Calculated properties

Al1 In2 Sb3 in Imm2 | DFT-r2SCAN | lowest optical-branch frequency at the BZ center (negative for an imaginary mode): 44.17 cm^-1
B1 In1 N2 in R3m, external pressure of 4 GPa | DFT-PBE | lowest optical-branch frequency at the BZ center (negative for an imaginary mode): 146.6 cm^-1
low quartz (silica), external pressure of 6 GPa | DFT-r2SCAN | lowest optical-branch frequency at the BZ center (negative for an imaginary mode): 150.4 cm^-1 | ε∞ (isotropic average): 2.522 | isotropically averaged refractive index n(λ → ∞): 1.588 | refractive index difference ne − no: 0.011 [measured: SiO2 (quartz, P3121) at ambient pressure: refractive index 1.544 (optical frequencies), size of the birefringence 0.00911 (single crystal, at 589 nm); SiO2 (α-quartz, P3121) at ambient pressure: electronic permittivity 2.4]
rock-salt gallium nitride, (001) plane strained biaxially by -4.5%, remaining dimensions unchanged | SevenNet-0+D3(BJ) (machine-learned potential) | lowest optical-branch frequency at the BZ center (negative for an imaginary mode): 140.8 cm^-1
ScAlN2 in P4/mmm, at 9 GPa | DFT-PBE | lowest optical-branch frequency at the BZ center (negative for an imaginary mode): 202.3 cm^-1
WSe2, sheet | DFT-PBEsol | lowest optical-branch frequency at the BZ center (negative for an imaginary mode): 171.3 cm^-1
SnSiSe4 in I-4 | MACE-MPA-0 (machine-learned potential) | lowest optical-branch frequency at the BZ center (negative for an imaginary mode): 45.97 cm^-1
ordered Mg0.5Zn0.5O in P3m1, [1-100], [11-20] shear strain component = +3% | MACE-MPA-0 (machine-learned potential) | lowest optical-branch frequency at the BZ center (negative for an imaginary mode): 126.8 cm^-1
In2 O6 Pb3 in I4/mmm | SevenNet-l3i5 (machine-learned potential) | lowest optical-branch frequency at the BZ center (negative for an imaginary mode): -137.7 cm^-1
beta-erbium dihydride in Fm-3m | DFT-PBEsol | lowest optical-branch frequency at the BZ center (negative for an imaginary mode): 912.8 cm^-1
ordered InP0.75Sb0.25 in Cm | DFT-r2SCAN | lowest optical-branch frequency at the BZ center (negative for an imaginary mode): 41.36 cm^-1
ordered Hf0.5Zr0.5S2 in P2/m | PBE+D3(BJ) | lowest optical-branch frequency at the BZ center (negative for an imaginary mode): 64.61 cm^-1
4H-SiC in P63mc, -3.6% biaxial strain in the (0001) plane, other dimensions held | DFT-PBEsol | lowest optical-branch frequency at the BZ center (negative for an imaginary mode): 186.3 cm^-1 | ε∞ (isotropic average): 7.090 | isotropically averaged refractive index n(λ → ∞): 2.663 | refractive index difference ne − no: 0.100 [measured: SiC (4-layer polytype, P63mc): size of the birefringence 0.0543 (doped, at 584 nm, interference fringes in a prism); unstrained SiC (4H, P63mc): electronic permittivity 6.56 (in the basal plane), refractive index 2.6]
ferroelectric lithium niobate, uniaxially strained by -0.5% along [11-20] | DFT-PBE | lowest optical-branch frequency at the BZ center (negative for an imaginary mode): 143.3 cm^-1
Nb1 O4 Zr1 in P-4m2 | MACE-MPA-0 (machine-learned potential) | lowest optical-branch frequency at the BZ center (negative for an imaginary mode): 39.59 cm^-1
zinc silicon nitride (ZnSiN2) in R3m, (0001) biaxial strain, ε = +1% | DFT-PBE | lowest optical-branch frequency at the BZ center (negative for an imaginary mode): 167.0 cm^-1
Cl1 Hf2 N1 in P-6m2 | PET-OMat-S (machine-learned potential) | lowest optical-branch frequency at the BZ center (negative for an imaginary mode): 75.27 cm^-1
Pd4Sn3Si in R3 | PET-MAD-S 1.6 (machine-learned potential) | lowest optical-branch frequency at the BZ center (negative for an imaginary mode): 53.48 cm^-1
Hf1 O4 V1 in P-4m2 | PET-OMat-S (machine-learned potential) | lowest optical-branch frequency at the BZ center (negative for an imaginary mode): -71.73 cm^-1
Cl3 Li1 Tl1 in Fm-3m | DFT-PBEsol | lowest optical-branch frequency at the BZ center (negative for an imaginary mode): -178.4 cm^-1
wurtzite CdSe in P63mc | DFT-PBEsol | lowest optical-branch frequency at the BZ center (negative for an imaginary mode): 32.98 cm^-1
B2 N1 P1, atomically thin sheet, biaxial in-plane strain ε = -3% | DFT-r2SCAN | lowest optical-branch frequency at the BZ center (negative for an imaginary mode): -107.8 cm^-1
Ge1 Ti1 in P63/mmc | DFT-r2SCAN | lowest optical-branch frequency at the BZ center (negative for an imaginary mode): 160.6 cm^-1
Al1 In1 Mg1 O4 in R3m | DFT-PBEsol | lowest optical-branch frequency at the BZ center (negative for an imaginary mode): 117.4 cm^-1 | ε∞ (isotropic average): 3.642 | isotropically averaged refractive index n(λ → ∞): 1.908 | refractive index difference ne − no: -0.090